DFT results

| compound | space group | system | measured | method | result |
|---|---|---|---|---|---|
| SnS₂ | I-42d | - | SnS2 (2H polytype, hexagonal layered, P-3m1): band gap = 2.25 eV (single crystal, 300 K, FTIR optical absorption) | r2SCAN | calculated bandgap 2.34 eV |
| NbW₃S₈ | P-6m2 | -1% biaxial strain in the (0001) plane | - | LDA | volume 16.9 Å³/atom |
| Ir2Cu | I4/mcm | - | - | PBEsol | second-order elastic constant C33 437.6 GPa; second-order elastic constant C44 79.47 GPa; ν_VRH 0.414; longitudinal wave speed cL in a polycrystal 4.367 km/s; S-wave velocity of the polycrystalline material 1.673 km/s; Debye characteristic temperature from elastic data 237.5 K |
| AuReO₄ | I4₁/a | - | - | PBEsol+U | electron effective mass m* 0.55 m_0 |